Calculated properties

DFT (r2SCAN) run on Ba2SmInTe5 in Cmc21, orthorhombic finished: unit-cell edge length a = 4.591 Å, cell length b = 20.568 Å, unit cell dimension c = 14.329 Å [measured: a = 4.535, b = 20.151, c = 14.086 Å (153 K, diffraction, on the paper's own axes)]
hybrid DFT (HSE06) run on orthorhombic neodymium ferrite finished: unit-cell edge length a = 5.615 Å, cell length b = 7.762 Å, unit cell dimension c = 5.438 Å [measured: a = 5.589, b = 7.762, c = 5.449 Å (293 K, diffraction, on the paper's own axes)]
optB88-vdW run on cerium hexaboride (CeB6) in Pm-3m, cubic finished: unit-cell edge length a = 4.123 Å [measured: a = 4.141 Å (cubic hexaboride)]
hybrid DFT (HSE06) run on Rb2CuVS4 in Fddd, orthorhombic finished: unit-cell edge length a = 5.462 Å, cell length b = 13.579 Å, unit cell dimension c = 23.806 Å [measured: a = 5.448, b = 13.31, c = 23.431 Å (X-ray diffraction, on the paper's own axes)]
DFT-PBEsol run on chromium(III) sulphate (Cr2(SO4)3) in R-3, rhombohedral finished: unit-cell edge length a = 8.129 Å [measured: a = 8.124, c = 21.944 Å (diffraction)]
DFT-PBE run on pyrite-type ruthenium(IV) sulfide in Pa-3, cubic finished: unit-cell edge length a = 5.650 Å [measured: a = 5.609 Å]
SCAN run on monoclinic samarium(III) oxide finished: unit-cell edge length a = 14.181 Å, cell length b = 3.607 Å, unit cell dimension c = 8.828 Å, interaxial angle β = 99.99 degrees [measured: a = 14.16, b = 3.621, c = 8.84 Å (powder X-ray diffraction, on the paper's own axes)]
DFT-PBE run on Ba2SmInSe5 in Cmc21 finished: unit-cell edge length a = 4.334 Å, cell length b = 19.266 Å, unit cell dimension c = 13.469 Å [measured: a = 4.287, b = 18.805, c = 13.25 Å (153 K, diffraction, on the paper's own axes)]
rev-vdW-DF2 run on AlB2-type LuB2 in P6/mmm finished: unit-cell edge length a = 3.224 Å, unit cell dimension c = 3.687 Å [measured: a = 3.246, c = 3.704 Å (hexagonal)]
r2SCAN+rVV10 run on Tl3CuNb2Se12 in P21/c, monoclinic finished: unit-cell edge length a = 9.583 Å, cell length b = 13.257 Å, unit cell dimension c = 16.919 Å, interaxial angle β = 117.73 degrees
r2SCAN+D4 run on Ruddlesden-Popper Ba3Zr2S7 in P42/mnm, tetragonal finished: unit-cell edge length a = 7.105 Å, unit cell dimension c = 25.396 Å [measured: a = 7.056, c = 25.371 Å (153 K, diffraction)]
DFT-PBEsol run on Pb2(VO)3(SeO3)5 in Pnma finished: unit-cell edge length a = 16.751 Å, cell length b = 10.695 Å, unit cell dimension c = 9.026 Å [measured: a = 17.013, b = 10.71, c = 9.059 Å (293 K, diffraction, on the paper's own axes)]
DFT-PBEsol run on In(OH)3 in R-3 finished: unit-cell edge length a = 11.224 Å
r2SCAN+D4 run on BaAg2SnS4 in I222 finished: unit-cell edge length a = 6.843 Å, cell length b = 7.191 Å, unit cell dimension c = 8.155 Å [measured: a = 6.885, b = 7.122, c = 8.136 Å (single crystal, single-crystal X-ray diffraction, on the paper's own axes)]
BLYP run on NbNi3 in Pmmn, orthorhombic finished: unit-cell edge length a = 4.328 Å, cell length b = 5.188 Å, unit cell dimension c = 4.615 Å [measured: a = 4.26, b = 5.116, c = 4.565 Å (diffraction, on the paper's own axes)]
DFT-PBE run on Ru2TiGe in Fm-3m finished: unit-cell edge length a = 6.081 Å [measured: a = 6.034 Å (polycrystal, 300 K, powder X-ray diffraction)]